First-principles data

crystal & space group & system & functional & remark & top optical phonon [cm⁻¹] & experiment \\
\hline
In2SeS & R3m & -0.75% uniaxial strain along [0001] & PET-OMat-S+D3(BJ) (machine-learned potential) & without LO-TO splitting & 258 & - \\
Sc₂O₃ & R3̄c & P = 6 GPa & DFT (PBEsol) & without LO-TO splitting & 664 & Sc2O3 (Ia-3) at ambient pressure: highest zone-centre phonon = 669 cm⁻¹ (powder, Raman) \\
hcp Ag & - & - & DFT (PBEsol) & without LO-TO splitting & 178 & - \\
YSc₂N₃ & P3̄m1 & - & DFT (PBE) & without LO-TO splitting & 604 & - \\
alpha′-Ag₃In & - & biaxial ε∥ = +1.5%, (110) plane & SevenNet-l3i5 (machine-learned potential) & without LO-TO splitting & 128 & - \\
Nb2Se5 & Pbam & - & DFT (PBEsol) & without LO-TO splitting & 322 & - \\
SnGeSeTe & Pmm2 & - & DFT (PBEsol) & without LO-TO splitting & 160 & - \\
TlAlBi₂ & P4/mmm & - & PET-OMAD-S (machine-learned potential) & without LO-TO splitting & 105 & - \\
YGa₂N₃ & Immm & - & PET-OMAD-S (machine-learned potential) & without LO-TO splitting & 565 & - \\
Ni₄TiZrSi₄ & Cmmm & - & MACE-MPA-0 (machine-learned potential) & without LO-TO splitting & 466 & - \\
Ge3ZrTi2O9 & P4/mmm & - & SevenNet-0 (machine-learned potential) & without LO-TO splitting & 798 & - \\
Y₄Al₄Ge₃Si & Amm2 & - & PET-MAD-S 1.6 (machine-learned potential) & without LO-TO splitting & 316 & - \\
Pb2NbTiO6 & P4/mmm & - & DFT (PBE) & without LO-TO splitting & 588 & - \\
InGaP2 & P-4m2 & on the lattice of InGaAs2 & PET-OMAD-S+D3(BJ) (machine-learned potential) & without LO-TO splitting & 299 & unstrained InGaP2 (alloy, F-43m): highest zone-centre phonon = 372 cm⁻¹ (infrared transmission) \\
ScFeAl2O6 & P-3m1 & - & PET-OMat-S (machine-learned potential) & not the ground state; without LO-TO splitting & 732 & - \\
TiCo₆Si₆ & P6/mmm & - & SevenNet-l3i5 (machine-learned potential) & without LO-TO splitting & 496 & - \\
rocksalt LiCl & Fm3̄m & [111] axis strained by +2%, remaining dimensions unchanged & BLYP & without LO-TO splitting & 101 & LiCl (Fm-3m): highest zone-centre phonon = 201 cm⁻¹ (film, far-infrared transmission) \\
Ac₂ZnSn & Fm3̄m & biaxial ε∥ = -1%, (001) plane & r2SCAN meta-GGA & without LO-TO splitting & 113 & - \\
SrMgH₄ & Cmc2₁ & P = 6 GPa & DFT (PBE) & without LO-TO splitting & 1550 & - \\
LaY & P-6m2 & - & MACE-MPA-0 (machine-learned potential) & without LO-TO splitting & 69 & - \\
WO₃ & P4/nmm & uniaxial strain ε = +2% along [110] & DFT (PBE) & without LO-TO splitting & 985 & - \\
epsilon-HfH2 & I4/mmm & - & DFT (PBEsol) & without LO-TO splitting & 1375 & - \\
Hg₂SSe & P4̄m2 & - & revPBE & without LO-TO splitting & 211 & - \\
Hg5S3Te2 & I-4m2 & - & Stillinger-Weber (force field) & without LO-TO splitting & 340 & - \\
LiMg & P6̄m2 & (101̄0)-plane biaxial strain: +1.5%, cell clamped out of plane & DFT (PBE) & without LO-TO splitting & 292 & - \\
Cs₂O & R3̄m & biaxial ε∥ = -1%, (0001) plane & DFT (PBE) & without LO-TO splitting & 279 & - \\
TiOsAs & P31m & - & MACE-MPA-0 (machine-learned potential) & without LO-TO splitting & 306 & - \\
Ga₃Al₃N₅Sb & P3m1 & - & PET-OMat-S (machine-learned potential) & without LO-TO splitting & 737 & - \\
B1 PrAs & - & - & MACE-MPA-0 (machine-learned potential) & without LO-TO splitting & 137 & - \\
LaAgGa₃ & I4̄m2 & - & PBE+D3 & without LO-TO splitting & 230 & - \\
Cs₃GaP₂ & C2/c & - & PET-OMat-S (machine-learned potential) & without LO-TO splitting & 462 & - \\
RuFeSi₄ & R3̄m & - & PET-OMat-S (machine-learned potential) & without LO-TO splitting & 345 & - \\